| crystal | space group | theory | V/N [Å^3/atom] | expt. |
|---|---|---|---|---|
| KAsF6 | R-3, rhombohedral | DFT (PBEsol) | 16.5 | KAsF6 (R-3m): volume 14.11 Å³/atom (diffraction) |